- In2O3 (C2/m), -1.5% uniaxial strain along [100]: optB86b-vdW computed smallest direct gap 0.800 eV; vs experiment: unstrained In2O3 (cubic, Ia-3): band gap 2.8 eV (direct)
- HfPtO4 (I4_1md): DD-RSH-CAM computed smallest direct gap 3.658 eV
- Ga6N5As (P31m): r²SCAN computed smallest direct gap 1.440 eV
- LiO (P42/mnm), -0.8% uniaxial strain along [100]: DD-RSH-CAM computed smallest direct gap 9.402 eV; vs experiment: unstrained LiO (P63/mmc): optical gap 3.0 eV (powder, 295 K, UV/Vis diffuse reflectance)
- LiCaAs (P-6m2): HSE computed smallest direct gap 1.848 eV
- ZrTiS4 (P-3m1), -2.25% biaxial strain in the (0001) plane: r²SCAN+D3(BJ) computed smallest direct gap 0.717 eV
- HfSnS4 (P3m1), -1.5% biaxial strain in the (0001) plane: PBE0-1/3 computed smallest direct gap 3.780 eV
- TiSi3C4 (Pmm2), -0.5% biaxial strain in the (001) plane: DD-r²SCANH computed smallest direct gap 2.391 eV